We ran PBEsol, Reuss's bound at 300 K on sodium uranium fluoride (Na2U3F12) (P3) and found that its Reuss bulk modulus at 300 K by PBEsol is 50.4 GPa.

When NaSbSe2 (C2/c) is calculated with HSE06 with spin-orbit coupling, the calculated band gap is 0.8 eV. In experiments on NaSbSe2 (Fm-3m), the band gap is 1.3 eV (298 K, approximate).

We ran HSE06 on Cs2ZrCl6 (Fm-3m) and found that its calculated band gap is 5.0 eV. As measured, Cs2ZrCl6 (Fm-3m) has an optical gap of 4.77 eV (nanostructure, UV-visible absorption onset).

When potassium manganese sulfide (K2Mn3S4) (P2/c) is calculated with r2SCAN, the volume is 23 Å³ per atom.

When MnBr3 (Fddd) is calculated with r²SCAN+rVV10, the density is 4.46 g/cm³, the energy above competing phases is -26 meV/atom and the cohesive energy is 2.92 eV/atom.

We ran a study of an altermagnet's splitting in HSE06 (with r²SCAN+U's k-mesh correction) on sodium vanadium fluoride (NaV2F5) (I4mm) (remark: from a coarse k-mesh) and found that its mean altermagnetic splitting in HSE06 is 0.210 eV.

We ran r2SCAN on CaBe2TeO6 (R-3) and found that its magnetic moment is 0.0 μB per atom.

When bismuth iron iridium oxide (BiFeIrO6) (P312) is calculated with r²SCAN+U, the volume is 13 Å³ per atom.